First-principles data

* ZrTiO4 (I-4m2), +4.5% biaxial strain in the (001) plane, other dimensions held: DFT (PBE) theoretical Eg^dir 2.187 eV [experimental value: unstrained ZrTiO4 (alloy, Pbcn): band gap 3.65 eV (diffuse reflectance at room temperature)]
* inverse spinel Mg2SnO4 (Imma, #74), +4.5% shear, axes [010] and [001]: DFT (PBE) mean nearest-neighbour (NN) spacing 2.034 Å, distance from oxygen to the closest atom in its first coordination shell 1.989 Å, distance from oxygen to the furthest atom in its first coordination sphere 2.142 Å
* orthorhombic BaCaTi2O6 (Pmm2, #25), lattice fixed to that of BaSrTi2O6: DFT (PBEsol) (remark: without LO-TO splitting) maximum zone-center phonon frequency (no LO-TO splitting) 778 cm⁻¹
* monoclinic Hf4ZrW3C8 (Cm, #8): SevenNet-0 (machine-learned potential) lowest zone-center optical phonon frequency (negative if imaginary) 35.74 cm⁻¹
* orthorhombic CdHg2Zn2Te5 (Imm2, #44), +2.25% [100] uniaxial strain: PET-OMAD-S+D3(BJ) (machine-learned potential) lowest zone-center optical phonon frequency (negative if imaginary) 10.90 cm⁻¹
* monoclinic YAlO3 (Cc, #9): MACE-MPA-0 (machine-learned potential) GH 40.32 GPa, isotropic Young's modulus in the Voigt–Reuss–Hill (VRH) scheme 101.5 GPa
* Cd2HgF6 (Immm): SevenNet-l3i5 (machine-learned potential) (remark: without LO-TO splitting) maximum zone-center phonon frequency (no LO-TO splitting) 350 cm⁻¹
* B2 ZrPt: DFT (PBEsol) ρ 13.06 g/cc, mean nearest-neighbour (NN) spacing 2.870 Å, lattice parameter along the a axis 3.314 Å, mean distance between the zirconium site and the 8 closest atoms 2.870 Å [experimental value: a = 3.31 Å]
* cubic GeTe: DFT (PBE) average volume per atom 27.2 Å³/atom [experimental value: volume 27.27 Å³/atom (diffraction)]
* monoclinic Hg4Zn2Se3Te3 (Pm, #6): Stillinger-Weber (force field) lowest zone-center optical phonon frequency (negative if imaginary) 34.95 cm⁻¹
* trigonal Pb2GeSe3 (P-3m1, #164): PET-OMAD-S (machine-learned potential) average volume per atom 26.0 Å³/atom
* cubic NbAg3 (Pm-3m, #221), lattice fixed to that of VAg3: MACE-MPA-0 (machine-learned potential) lowest zone-center optical phonon frequency (negative if imaginary) 99.25 cm⁻¹
* orthorhombic Co2Ni2As3P (Pmm2, #25), under an applied pressure of 5 GPa: PET-MAD-S 1.6 (machine-learned potential) average volume per atom 12.9 Å³/atom
* orthorhombic CoCuGe2 (Pnnm, #58): DFT (PBE) ΔHf 0.02 eV/atom
* L12-ordered Pt3Ni: DFT (LDA) (remark: doubtful) total magnetic moment per atom 0.19 Bohr magnetons per atom
* rhombohedral Ga7CCl12 (R-3, #148), under an applied pressure of 8 GPa: DFT (PBE) change in cell volume -15.91 %
* hexagonal Pt2Si (P-62m, #189), +1.5% [1-100] uniaxial strain: DFT (PBEsol) electronic DOS in a window of about ±0.2 eV centered on the Fermi energy 0.197 states/eV per atom, total energy per atom referenced to zero strain 0.690 meV atom⁻¹, tension-positive uniaxial stress 1.195 GPa
* SnBiSbSe4, 2D sheet: DFT (PBEsol) theoretical Eg^dir 0.769 eV
* Mg4SSe2Te (P3m1): MACE-MPA-0 (machine-learned potential) average volume per atom 27.9 Å³/atom
* Sr2MgWO6 (I4/m), -1% biaxial strain in the (001) plane: DFT (r2SCAN) (remark: without LO-TO splitting) maximum zone-center phonon frequency (no LO-TO splitting) 861 cm⁻¹ [experimental value: unstrained Sr2MgWO6 (I4/m): highest zone-centre phonon 857 cm⁻¹ (powder, Raman)]
* orthorhombic Pb2AsTaO6 (Amm2, #38): DFT (LDA) (remark: doubtful: it includes the strain energy of another functional's geometry) ΔHf -2.01 eV/atom
* Fe2Pt (R32): r2SCAN+rVV10 (remark: doubtful: it includes the strain energy of another functional's geometry) ΔHf -0.10 eV/atom
* orthorhombic In3GaP4 (Amm2, #38), ordered variant in C2: LAK (remark: doubtful: it includes the strain energy of another functional's geometry) configurational energy (Amm2 ordering taken as zero) -0.654 meV atom⁻¹
* cubic Ca3PCl3, +3.6% shear, axes [110] and [001]: HSE06@PBE theoretical Eg^dir 2.752 eV
* HfZrNb2O8 (P2/m), +3% uniaxial strain along [010], other dimensions held: PET-OMAD-S (machine-learned potential) total energy per atom referenced to zero strain 10.98 meV atom⁻¹, tension-positive uniaxial stress 10.92 GPa
* WC-type NbN (P-6m2, #187): DFT (r2SCAN) electronic DOS in a window of about ±0.2 eV centered on the Fermi energy 0.087 states/eV per atom
* PtTi2 (Fm-3m): SCAN average volume per atom 18.6 Å³/atom
* BaAl2HfO6 (R32), at 6 GPa: DFT (PBE) lattice parameter along the a axis 5.339 Å, c lattice constant 13.10 Å, ρ 7.178 g/cc, mean nearest-neighbour (NN) spacing 1.993 Å, distance from barium to the closest atom in its first coordination shell 2.494 Å, distance from barium to the furthest atom in its first coordination sphere 2.845 Å
* monoclinic HfWNb2N4 (P2/m, #10): DFT (LDA) ρ 12.06 g/cc, mean nearest-neighbour (NN) spacing 2.173 Å, lattice parameter along the a axis 5.330 Å, b-axis lattice constant 3.091 Å, c lattice constant 5.357 Å, ∠(a, c) of the conventional cell 109.5 deg
* rhombohedral Zn2ScAl3O8 (R-3m, #166): DFT (PBEsol) ΔHf -2.74 eV/atom
* monoclinic AgPd6AuSn4 (C2/m, #12), +2% equibiaxial strain in (001): DFT (PBEsol) theoretical band-gap energy 0.00 eV
* Zn3MoN4 (P21): PET-OMAD-S (machine-learned potential) GH 49.83 GPa, isotropic Young's modulus in the Voigt–Reuss–Hill (VRH) scheme 131.6 GPa, highest zone-center phonon frequency of the computed cell 853.2 cm⁻¹, configurational energy (Pmn21 ordering taken as zero) 148.7 meV atom⁻¹, Poisson's ratio (Hill) 0.320, polycrystalline longitudinal sound velocity 5.659 km s⁻¹